DFT results

| Compound | Symmetry | Case | Theory | Remark | Result | observed |
|---|---|---|---|---|---|---|
| tetragonal yttrium orthoniobate | I4_1/a | -0.75% uniaxial strain along [001] | DFT-r2SCAN | - | volume 12 Å³/atom | unstrained YNbO4 (C2/c): volume 12.22 Å³/atom (diffraction) |
| LaPtGe3 | I4mm | -1.5% uniaxial strain along [001] | r2SCAN+SOC | - | density of states within about 0.2 eV of the Fermi level 0.270 states/eV per atom; energy relative to the unstrained cell 1.709 meV/atom; uniaxial stress, positive in tension -1.847 GPa | - |
| ZnSc2HfO6 | R-3 | - | TM | - | formation energy -3.1 eV/atom | - |
| Na2SrPbCl6 | R3 | - | DFT (LDA) | doubtful | hole mass (harmonic mean over directions) 2.956 m_e | - |
| Sr2CdMoO6 | I4/m | - | DFT-r2SCAN | - | calculated smallest direct gap 2.675 eV | - |
| B5N2P2As | R3m | - | DFT-HSE06 | - | calculated smallest direct gap 1.317 eV; hole mass (harmonic mean over directions) 0.315 m_e | - |
| ordered KZnP0.5As0.5 | P-6m2 | - | DFT-PBEsol | - | lowest optical phonon at the zone centre (negative if imaginary) 48.45 cm⁻¹; lattice thermal conductivity along the c axis at 300 K 1.044 W/(m K) | - |
| Al3GaN3As | Cm | - | DFT-HSE06 | - | volume 13 Å³/atom | - |
| RbLiPtF6 | P312 | - | DFT-PBEsol | doubtful | hole mass (harmonic mean over directions) 6.660 m_e | - |
| tetragonal lead titanium oxide | - | +0.75% uniaxial strain along [110] | DFT-r2SCAN | doubtful: two programs disagree under PBEsol | lattice constant c 4.285 Å | unstrained PbTiO3 (tetragonal perovskite (E2_1), P4mm): a = 3.9, c = 4.14 Å |
| TaAl | Cmcm | - | DFT-r2SCAN | - | density 10.44 g/cm³; mean distance to the nearest neighbour 2.664 Å; lattice constant a 2.905 Å; lattice constant b 10.47 Å; lattice constant c 4.346 Å; mean distance from the Al site to its 2 nearest neighbours 2.609 Å | - |
| PbHg2ZnTe4 | R3m | - | DFT-r2SCAN | - | calculated smallest direct gap 0.654 eV | - |
| Y2ScAlS6 | R3 | - | MACE-MPA-0+D3(BJ) (machine-learned potential) | - | lowest optical phonon at the zone centre (negative if imaginary) 95.95 cm⁻¹ | - |
| MoCr2Al | Fm-3m | - | DFT-HSE06 | doubtful | calculated band gap 0.0 eV | - |
| half-Heusler NbIrGe | F-43m | - | DFT-PBEsol | - | formation energy -0.6 eV/atom | - |
| LiBrF6 | R-3m | - | DFT-r2SCAN | - | formation energy -1.4 eV/atom | - |
| YLuPdZnO6 | R3 | - | B3PW91 | - | calculated band gap 3.6 eV | - |
| Hf2WN | Immm | - | DFT-HSE06 | - | density of states within about 0.2 eV of the Fermi level 0.455 states/eV per atom; mean Fermi velocity 3.800 10⁵ m/s | - |
| ScCuOTe | P4/nmm | - | PET-OMat-S (machine-learned potential) | - | bulk modulus 75 GPa | - |
| GaAl2PBi2 | P3m1 | - | DFT (LDA) | doubtful: it includes the strain energy of another functional's geometry | formation energy 0.0 eV/atom | - |
| BiGaF6 | R-3 | - | DFT-PBEsol | - | static dielectric constant 10 | - |
| RbZnInBr6 | P312 | - | r2SCAN+D3(BJ)-ATM | - | calculated band gap 3.3 eV | - |
| Ag2HgSiSe3Te | Cm | +1.5% biaxial strain in the (001) plane | DFT-HSE06 | - | volume 28 Å³/atom | - |
| antiperovskite Co3ZnC | - | - | DFT-PBEsol | - | formation energy -0.1 eV/atom | - |